Calculated properties

When tetragonal sodium zinc arsenate in I-4 is calculated with SevenNet-l3i5 (machine-learned potential), the volume is 15.2 Å³/atom.
We ran BEEF-vdW on monoclinic Ti2V4MoWSi4 in Cm and found that its volume is 14.1 Å³/atom.
We ran r2SCAN meta-GGA on cubic Rb2AgRhCl6 in Fm-3m and found that its volume is 25.3 Å³/atom.
When orthorhombic FeCo4Cu3 in Pmmm is calculated with DFT (PBEsol), the volume is 10.9 Å³/atom.
When orthorhombic FeRuPd2Ni4B4 in Amm2 is calculated with r2SCAN meta-GGA, the volume is 9.9 Å³/atom.
When monoclinic Li4Al2GaBSe8 in C2 is calculated with HSE06 hybrid DFT, the volume is 21.8 Å³/atom.
When WReSSe3 in Pmn21 is calculated with r²SCAN+D3(BJ), the volume is 19.5 Å³/atom.
When monoclinic Pt3Sn2SeS9 in Cm is calculated with r²SCAN+D3(BJ), the volume is 20.8 Å³/atom.
When tetragonal RbAlF2Cl2 in P4/mmm is calculated with DFT (PBEsol), the volume is 19.0 Å³/atom.
When orthorhombic Pb5STe3Se in Imm2 is calculated with SevenNet-l3i5 (machine-learned potential), the volume is 32.6 Å³/atom.
When hexagonal Cu7Au in P-6m2 is calculated with PET-MAD-S 1.6 (machine-learned potential), the volume is 12.3 Å³/atom.
We ran rev-vdW-DF2 on trigonal SiBiTe3 in P-31m and found that its volume is 33.6 Å³/atom.
When InAlSe2 in I4/mcm is calculated with MACE-MPA-0 (machine-learned potential), the volume is 27.9 Å³/atom.
We ran DFT (PBEsol) on hexagonal LuSeH in P-6m2 and found that its volume is 15.0 Å³/atom.
When orthorhombic NbPb2 in Fddd is calculated with SG4, the volume is 23.5 Å³/atom.
We ran PET-MAD-S 1.6 (machine-learned potential) on Li9BiSb2 in Immm and found that its volume is 17.9 Å³/atom.
We ran DFT (PBEsol) on cubic tellurium in Pm-3m and found that its volume is 31.3 Å³/atom. Measurements on Te (P3121) find a volume of 33.99 Å³/atom (diffraction).
When monoclinic Cs5F4Cl in C2/m is calculated with DFT (PBEsol), the volume is 29.1 Å³/atom.
We ran PET-MAD-S 1.6 (machine-learned potential) on orthorhombic TiRh2 in Pnma and found that its volume is 14.3 Å³/atom.
We ran BEEF-vdW on monoclinic Ga4AlBAs4Sb2 in Cm and found that its volume is 24.1 Å³/atom.
We ran r2SCAN meta-GGA on monoclinic Ba2HgAsSb in P2_1/m and found that its volume is 37.1 Å³/atom.
We ran r2SCAN meta-GGA on tetragonal rubidium hexaiodopalladate(IV) in I4/m and found that its volume is 40.1 Å³/atom. In the lab, Rb2PdI6 (Fm-3m) shows a volume of 38.87 Å³/atom (diffraction).
We ran DFT (PBEsol) on tetragonal AuO in I4_1/a and found that its volume is 14.0 Å³/atom.
We ran PET-MAD-S 1.6 (machine-learned potential) on orthorhombic Ir21Al2Cd in Immm and found that its volume is 14.3 Å³/atom.